| crystal | symmetry | case | functional | remark | result | experiment |
|---|---|---|---|---|---|---|
| trigonal MoTaN | No. 156 | on the lattice of HfMoN | DFT (PBEsol) | doubtful | ħω_p,c 6.514 eV | - |
| orthorhombic Ni₄CoSi₁₀ | No. 71 | +1% uniaxial strain along [001] | PW91 | - | computed Eg 0.00 eV | - |
| hexagonal YPdAl | P-62m | - | LAK | doubtful: it includes the strain energy of another functional's geometry | ΔHf -0.80 eV/atom | - |
| cubic CuCaH₃ | No. 221 | - | DFT (PBE) | - | lowest q = 0 optical phonon frequency ν_opt (minus sign if imaginary) 152.3 1/cm | - |
| Pb2SSe | P21/m | -2.4% uniaxial strain along [001] | DFT (PBE) | - | unit-cell parameter a 10.63 Å; lattice parameter b 4.359 Å; cell length c 10.33 Å; crystal density 7.702 g/cc; average nearest-neighbor distance 3.019 Å; minimum first-shell coordination distance d_min of Pb 2.987 Å | - |
| cubic Au₃Cu | No. 221 | - | WC | - | volume per atom 15.8 Å^3/atom | volume 15.76 Å³/atom (diffraction) |
| rhombohedral HgIr₄Mn₂Ge | No. 166 | - | DFT (LDA) | - | net magnetic moment μ 1.01 Bohr magnetons per atom | - |
| monoclinic ordered Hf₀.₈Zr₀.₂O₂ | No. 12 | at 5 GPa | WC | - | volume per atom 10.5 Å^3/atom | - |